DFT results

Q: What does PBE+D3(BJ) give for GaInSe2 in P6_3mc, no. 186?
A: The hole conductivity effective mass (directional harmonic mean) is 0.144 m_e, the modulus of rigidity (Hill average) is 16.54 GPa, the polycrystalline Young's modulus (Hill) is 41.72 GPa, the elastic stiffness constant C11 is 75.42 GPa and the elastic stiffness constant C12 is 22.47 GPa.

Task: estimate the PBEsol+U result for CaHfO6PbTi in P-42_1m, no. 113.
Answer: hole conductivity effective mass (directional harmonic mean) 1.291 m_e and total energy with respect to the I-4-ordered phase 2.036 meV per atom

Task: estimate the r²SCAN result for CSiW2 in P-6m2, no. 187.
Answer: elastic stiffness constant C13 204.2 GPa, elastic stiffness constant C33 611.3 GPa, elastic stiffness constant C44 237.0 GPa, VRH Poisson's ratio 0.248, polycrystalline P-wave velocity 6.324 km/s and transverse sound velocity vt of the polycrystalline aggregate 3.661 km/s

Task: estimate the PET-OMat-S (machine-learned potential) result for Cr3Ge2 in P-6m2.
Answer: bulk modulus B 71 GPa

Task: estimate the HSE06@PBE result for Ga4PAs3 in P3m1 (at 4.5 GPa).
Answer: calculated Eg 1.49 eV
Experimentally, Ga4PAs3 (alloy, F-43m) has a band gap of 1.72 eV (film, photoluminescence).

Q: What does GGA-PBE give for 3R-CuO2Rh (+1.6% uniaxial strain along [1-100])?
A: The calculated Eg is 0.64 eV.
In the lab, unstrained CuO2Rh (3-layer polytype, R-3m) shows a band gap of 1.9 eV (powder, absorption edge in diffuse reflectance).

Task: estimate the r²SCAN result for AsB5GaN5 in P3m1, no. 156 (on the lattice of GaB5N5P).
Answer: calculated Eg 0.00 eV

Q: What does LAK give for ThRh in Cmcm?
A: The average volume per atom is 24.5 A^3/atom.

Q: What does PET-MAD-S 1.6+D3(BJ) (machine-learned potential) give for Ba2O6SnTi in P4/mmm, no. 123 (+0.8% biaxial strain in the (001) plane)?
A: The E(ε) − E(0) is 1.830 meV per atom and the average in-plane stress (tensile positive) is 2.693 GPa.

Task: estimate the HSE03 result for CdHgS3Zn in P3m1, no. 156 (remark: doubtful: differences from other cells or methods may come from unequal k-meshes, smearings or other settings).
Answer: calculated Eg 1.37 eV

Q: What does MACE-MPA-0 (machine-learned potential) give for NiPd in R-3m, no. 166 (at 3 GPa)?
A: The average volume per atom is 13.2 A^3/atom.

Task: estimate the rSCAN result for CuPt-ordered As2GaIn in R3m, no. 160.
Answer: calculated min. direct gap 0.255 eV
As measured, Ga0.5In0.5As (alloy, F-43m) has a band gap of 0.72 eV (polycrystal, 300 K, direct, n = 5e16 to 2.5e18 cm-3, photoconductivity).

Q: What does DFT-LDA give for Cu9EuMg2 in P6_3/mmc, no. 194?
A: The D_calc is 7.771 g cm⁻³, the mean nearest-neighbor separation is 2.516 angstrom, the length of lattice vector a is 4.928 angstrom, the cell parameter along the c axis is 15.70 angstrom and the average Eu-site bond length (20 nearest neighbors) is 3.099 angstrom.

Q: What does r2SCAN+D4 give for LaSi in Cmcm, no. 63 (on the lattice of YbSi)?
A: The calculated Eg is 0.00 eV.
As measured, unstrained LaSi (Pnma) has a band gap of 0 eV (a metal, no gap).

Q: What does GGA-PBE give for Li2Na2OS in R-3m, no. 166 (remark: doubtful; without LO-TO splitting)?
A: The highest Γ-point phonon frequency is 420 1/cm.

Task: estimate the DFT-LDA result for Al2CoTa in Fmmm, no. 69 (remark: doubtful: it includes the strain energy of another functional's geometry).
Answer: formation energy per atom -0.10 eV/atom